Compound & Space group & Case & observed & Functional & Remark & Result \\
\hline
Ba2OsP2 & I4/mmm & - & - & DFT-PBEsol & - & enthalpy of formation -0.30 eV per atom \\
calcium magnesium lead phosphide CaMgPb$_2$P$_4$ & No. 82 & - & - & DD-RSH-CAM & - & calculated E$_g$^dir 1.027 eV \\
lithium gallium carbide LiGaC & No. 194 & - & - & DFT-PBEsol & without LO-TO splitting & ω$_{max}$(Γ) 658 cm-1 \\
RuCo$_4$Al$_5$ intermetallic & No. 65 & -0.8% (001) biaxial strain & - & DFT-PBEsol & - & density of electronic states g(E) within roughly 0.2 eV on either side of the Fermi level 0.311 states/eV per atom; strain energy E$_s$ 1.890 meV/atom; mean in-plane stress (negative in compression) -3.031 GPa \\
C$_6$H$_{10}$N$_{22}$O$_4$ & No. 2 & at a pressure of 1.5 GPa & C6H10N22O4 (P-1) at ambient pressure: highest zone-centre phonon 3417 cm⁻¹ (infrared) & rVV10 & without LO-TO splitting & ω$_{max}$(Γ) 3443 cm-1 \\
tantalum iridium germanide TaIrGe & No. 111 & - & - & BLYP & - & density of electronic states g(E) within roughly 0.4 eV on either side of the Fermi level 0.260 states/eV per atom \\
C$_{10}$H$_{22}$Cl$_4$Se$_2$Sn & No. 15 & at a pressure of 0.5 GPa & C10H22Cl4Se2Sn (C2/c): a = 9.186, b = 11.811, c = 17.178 Å (single crystal, 120 K, single-crystal X-ray diffraction, on the paper's own axes) & HSE06+D3 & - & unit-cell parameter a 9.095 Å; b lattice parameter 11.57 Å; c 16.78 Å; mass per unit volume 2.147 g/cm^3; average nearest-neighbour interatomic distance 1.305 Å; minimum distance from Cl to its nearest neighbors 2.398 Å \\
Hg$_5$S$_2$Te$_4$Zn & No. 156 & - & - & DFT (LDA) & doubtful: it includes the strain energy of another functional's geometry & enthalpy of formation -0.21 eV per atom \\
F$_4$Ge & No. 217 & at a pressure of 3 GPa & - & mBJ & - & absorption edge at α = 10 μm⁻¹ 9.732 eV; optical reflectivity at a wavelength of 589 nm 1.675 %; index of refraction at 589 nm 1.297; extinction coefficient k at 589 nm 0.000; index of refraction at 193 nm 1.343; extinction coefficient k at 193 nm 0.000 \\
HfZr4Se5Te5 & P3m1 & +3% uniaxial strain along [1-100] & - & r2SCAN+rVV10 & - & cell volume per atom 28.8 Å³/atom \\
C2P4O4Se3 & C2/c & - & - & r2SCAN+D4 & doubtful & hole effective mass (harmonic mean over directions) 1.099 m_e \\
Mo12As3P & Fm-3 & - & - & PET-MAD-S 1.6 (machine-learned potential) & - & longitudinal wave speed c$_L$ in a polycrystal 6.012 km s⁻¹; transverse acoustic velocity v$_T$ in polycrystalline form 3.180 km s⁻¹; Debye characteristic temperature from elastic data 431.0 K \\
scandium tungsten boride ScWB$_2$ & No. 38 & - & - & DFT (r2SCAN) & - & density of electronic states g(E) within roughly 0.2 eV on either side of the Fermi level 0.318 states/eV per atom \\
La$_3$N$_3$Ni$_2$P$_2$ & No. 139 & - & - & hybrid DFT (HSE06) & - & cell volume per atom 15.3 Å³/atom \\
weberite-type Gd$_3$NbO$_7$ & No. 20 & - & - & hybrid DFT (HSE06) & - & net magnetization 1.91 μB per atom \\
BrH$_3$LiN & No. 4 & - & - & MACE-MPA-0+D3(BJ) (machine-learned potential) & without LO-TO splitting & ω$_{max}$(Γ) 3495 cm-1 \\